Computed values

We ran TPSS on CoNi₃Pt₄Si₈ (space group Pm) (+2.4% [001] uniaxial strain) and found that its electronic density of states near the Fermi level (within about 0.4 eV) is 0.288 states/eV per atom. We ran WC on AlC₃V₄ MAX phase (space group P6₃/mmc) and found that its electronic density of states near the Fermi level (within about 0.4 eV) is 0.410 states/eV per atom. We ran DFT-PBEsol on AlMo₆Pt (space group Pm3̄) (+1.6% biaxial strain parallel to (110)) and found that its energy relative to the unstrained structure is 10.39 meV atom⁻¹ and its avg. in-plane stress (+ = tension) is 6.889 GPa. When As₂BePb (space group R3m) (-3.6% strain along [112̄0], no Poisson relaxation) is calculated with PW91, the electronic density of states near the Fermi level (within about 0.2 eV) is 0.137 states/eV per atom. Experimentally, Ni0.75Pd0.25 (alloy, Fm-3m) has a saturation moment per atom of 0.59 μB. We ran LDA (VWN) on Ni₃Pd (space group P4/mmm) and found that its magnetic moment per atom is 0.54 μB per atom. We ran DFT (LDA) on AgO₃Ta (space group R3̄c) and found that its electron effective mass is 0.45 m_e. When Ti2RuCu (space group P4mm) is calculated with DFT-PBEsol, the volume is 14.1 Å³/atom. We ran PET-OMat-S (machine-learned potential) on GeNi₂PdSi₄ (space group Pm) and found that its G_VRH is 35.59 GPa and its aggregate Young's modulus Y (VRH) is 97.66 GPa. When CdO₂Pb (space group P2₁/m) is calculated with PBE+D3(BJ), the average of the 4 shortest interatomic distances from the Pb site is 2.366 Å. We ran PET-OMAD-S (machine-learned potential) on 2H-AsIn and found that its lowest zone-center optical phonon frequency (negative if imaginary) is 40.01 1/cm. In the lab, CMo (NaCl type, Fm-3m) shows a band gap of 0 eV (a metal, no gap). We ran DFT-PBEsol on CMo (space group P3m1) and found that its computed band gap is 0.00 eV. We ran DFT-PBEsol on AlGa₂In₃P₆ (space group P31m) (-1% biaxial strain parallel to (0001)) and found that its strain perpendicular to the (0001) plane is 0.497 %.